DFT results

SrNbO<sub>3</sub> (P4/mbm) was studied in DFT (LDA), where its unit cell dimension a equals 5.605 Å, its c equals 4.010 Å, its mass per unit volume equals 6.023 g cm⁻³, its ⟨d<sub>NN</sub>⟩ equals 2.128 Å, its shortest Nb nearest-neighbour distance equals 2.002 Å and its largest Nb–ligand distance in the first coordination shell equals 2.005 Å.

Within DFT-HSE06, In3GaTe2Se2 (C2) is found to have a calculated band gap of 0.7 eV.

Within DFT-PBEsol, CdIn2HfO6 (P-6m2) is found to have an enthalpy of formation of -1.8 eV/atom.

Within DFT-PBE, In<sub>2</sub>PSb (P3m1) (uniaxially strained by +0.5% along [0001]) is found to have a V/N of 31 Å³/atom.

MgTiO<sub>3</sub> (R-3c) was studied in SevenNet-0 (machine-learned potential), where its elastic stiffness constant C<sub>44</sub> equals 87.16 GPa, its Voigt-Reuss-Hill Poisson ratio ν<sub>VRH</sub> equals 0.300, its polycrystalline longitudinal elastic wave velocity v<sub>l</sub> equals 8.998 km/s, its transverse sound velocity v<sub>t</sub> of the polycrystalline aggregate equals 4.808 km/s and its Debye temperature derived from elastic moduli equals 729.8 K. In the lab, MgTiO3 (R-3) shows a Debye temperature of 687 K (from elastic constants, from the density and sound velocities measured by Liebermann). In the lab, MgTiO3 (ilmenite structure, R-3) shows a longitudinal speed of sound of 8.38 km/s (polycrystal) and a transverse speed of sound of 4.49 km/s (polycrystal).

Within DFT-PBEsol, AgCu<sub>2</sub>AuSn<sub>2</sub> (I4mm) is found to have a ρλ along the c-axis of 15.73 10⁻¹⁶ Ω m².

Within HSE06@PBE, Pb<sub>2</sub>SbNbO<sub>6</sub> (Pmm2) is found to have a calculated band gap of 1.3 eV.

K<sub>4</sub>AlTaCl<sub>12</sub> (R-3m) (+2.4% equibiaxial strain in (10-10)) was studied in AM05 (remark: doubtful), where its CBM effective mass equals 1.76 m_0.

B1 ZnO (under biaxial strain of +4.5% in the (001) plane, other dimensions fixed) was studied in DFT-PBE, where its calculated band gap equals 0.3 eV. Experimentally, unstrained ZnO (P63mc) has a band gap of 3.35 eV (300 K).

Co<sub>2</sub>PtNi (P4/mmm) was studied in DFT-PBEsol, where its net magnetization equals 1.2 Bohr magnetons per atom.

Within DFT-PBEsol, Ba2FeWO6 (Fm-3m) (+2% biaxial strain in the (001) plane) is found to have a net magnetization of 0.4 Bohr magnetons per atom.

Ga<sub>3</sub>AlO<sub>6</sub> (Cm) (pressurized to 4 GPa) was studied in optB88-vdW, where its hole conductivity effective mass (directional harmonic mean) equals 3.970 m_0.

Within DFT-r2SCAN, TiVO4 (C2/c) (remark: doubtful: it includes the strain energy of another functional's geometry) is found to have an enthalpy of formation of -2.9 eV/atom.

TiPdSi2 (P21/m) (+2.4% biaxial strain in the (100) plane) was studied in PET-OMAD-S (machine-learned potential), where its E<sub>strained</sub> − E<sub>unstrained</sub> equals 0.403 meV per atom and its average of the two in-plane principal stresses (tension taken as positive) equals 0.619 GPa.

Within HSE06@PBE, cubic perovskite BaZrO<sub>3</sub> (under biaxial strain of +1.6% in the (110) plane, other dimensions fixed) is found to have a calculated minimum direct energy gap of 5.083 eV. When unstrained BaZrO3 (cubic perovskite, Pm-3m) is measured, the smallest direct gap is 4.86 eV (UV-visible transmittance).

InAlPAs (R3m) (+1% equibiaxial strain in (0001)) was studied in PET-OMAD-S+D3(BJ) (machine-learned potential), where its lowest ω<sub>opt</sub>(Γ) (< 0 if imaginary) equals 58.41 1/cm.